With PET-OMat-S (machine-learned potential), we obtain for monoclinic Cu2ZnSnSe3S (#8) a lowest optical phonon at the zone centre (negative if imaginary) of 58.54 cm⁻¹. Calculations on GaAl4N5 (I-4) with r2SCAN (remark: without LO-TO splitting) yield a top optical phonon of 741 cm-1. With rev-vdW-DF2, we obtain for tetragonal NaLiAg2HfS4 (#111) a volume of 25 Å³/atom. Calculations on orthorhombic Nb2Pd (#69) ((100)-plane biaxial strain: +1%) with PBEsol yield a lowest optical phonon at the zone centre (negative if imaginary) of 76.33 cm⁻¹. With r2SCAN, we obtain for monoclinic CdHgZn2S4 (#8) (at a pressure of 4 GPa) a volume of 21 Å³/atom. With PBEsol, we obtain for tetragonal Mg2HgZnSe4 (#121) an energy of formation of -0.8 eV/atom. Calculations on hexagonal NaBeAs (#194) with BEEF-vdW yield a volume of 19 Å³/atom. Experiment gives it a volume of 18.85 Å³/atom (diffraction). With r2SCAN, we obtain for monoclinic Sr2HfZrO6 (#6) a mean electron mass of 0.55 m_e. Calculations on triclinic Sn2Ge2Te7Se (#1) with PET-MAD-S 1.6 (machine-learned potential) yield a bulk modulus of 20 GPa. With LDA, we obtain for tetragonal AuAgCu2 (#123) (remark: doubtful: it relaxed to a cell whose proportions differ from the given one's by over 8%) a volume of 14 Å³/atom. Calculations on triclinic Cd6Se2TeS3 (#1) with r2SCAN (remark: without LO-TO splitting) yield a top optical phonon of 274 cm-1. Calculations on rock-salt LaO ((001)-plane biaxial strain: +1.5%) with PBEsol yield a phonon-limited resistivity at 300 K of 17 μΩ cm. Experiment gives unstrained LaO (NaCl type, Fm-3m) a resistivity of 270 μΩ cm (300 K). Calculations on tetragonal AlYPd2 (#123) with r²SCAN+rVV10 yield an energy of formation of -0.8 eV/atom. With SevenNet-0 (machine-learned potential), we obtain for TaNbSb2O10 (Amm2) a volume of 18 Å³/atom. Calculations on SrCaSn2O6 (Imm2) with r2SCAN (remark: doubtful) yield a hole mass (harmonic mean over directions) of 1.879 m_e. With optB88-vdW, we obtain for cubic Cu3SbS4 (#215) a lowest optical phonon at the zone centre (negative if imaginary) of 74.55 cm⁻¹. With bond-order (force field), we obtain for monoclinic Cd6TeSe5 (#8) a shear modulus (Hill average) of 19.28 GPa, a Young's modulus (Hill average) of 51.13 GPa, a highest zone-centre vibration of the computed cell of 225.4 cm⁻¹, an energy of mixing from CdSe and CdTe in the R3m structure of 6.101 meV/atom, a Poisson's ratio (Hill average) of 0.326 and a longitudinal speed of sound in a polycrystal of 3.586 km/s. With HSE06, we obtain for In5AlN5As (P3m1) (remark: doubtful: it includes the strain energy of another functional's geometry) an energy of formation of -0.1 eV/atom. Calculations on BeMg3Te4 (I-42m) with MACE-MPA-0 (machine-learned potential) yield a shear modulus (Hill average) of 15.90 GPa, a Young's modulus (Hill average) of 42.81 GPa, an elastic constant C11 of 59.04 GPa, an elastic constant C12 of 38.61 GPa, an elastic constant C13 of 40.75 GPa and an elastic constant C33 of 59.79 GPa. With PBEsol, we obtain for KSrHf2O6 (P4/mmm) an energy of formation of -3.0 eV/atom. Calculations on ZrPt2S2Se4 (C2/m) with r²SCAN+rVV10 yield a mean electron mass of 0.87 m_e. Calculations on rhombohedral NaAgF2 (#166) with PBEsol yield a volume of 15 Å³/atom. With SevenNet-l3i5 (machine-learned potential), we obtain for monoclinic BaSrCa2N8 (#3) a volume of 15 Å³/atom. Calculations on Ba2LuSbO6 (Fm-3m) with r²SCAN+D3(BJ) yield a calculated band gap of 4.5 eV. Calculations on trigonal TiSi2C3 (#156) with TM yield an energy of formation of -0.2 eV/atom. Calculations on Al3InS6 (Cm) (+3% biaxial strain in the (001) plane) with PBEsol (remark: without LO-TO splitting) yield a top optical phonon of 498 cm-1. Calculations on Al3TiRh4 (P4/mmm) with PBEsol yield a density of states within about 0.2 eV of the Fermi level of 0.534 states/eV per atom. With rVV10, we obtain for monoclinic Te4Sb3AsI4 (#8) a lowest optical phonon at the zone centre (negative if imaginary) of 36.81 cm⁻¹. Calculations on tetragonal ScNb2Si (#123) (same cell size and shape as ScNb2Al) with BEEF-vdW (remark: doubtful) yield a mean Fermi velocity of 2.776 10⁵ m/s. Calculations on tetragonal CaZn2Ag2 (#139) with r2SCAN yield a density of states within about 0.2 eV of the Fermi level of 0.411 states/eV per atom, a Drude plasma energy (mean over directions) of 6.532 eV, a Drude plasma energy (in the basal plane) of 6.402 eV, a Drude plasma energy (along c) of 6.785 eV, a resistivity times mean free path, ρλ (mean over directions) of 10.73 10⁻¹⁶ Ω m² and a resistivity times mean free path, ρλ (in the basal plane) of 11.07 10⁻¹⁶ Ω m². With HSE06, we obtain for orthorhombic Na3NbS2Se2 (#42) (remark: without LO-TO splitting) a top optical phonon of 443 cm-1. Calculations on AuPS2 (Pm) with RPA@r²SCAN yield an energy of formation of -0.2 eV/atom.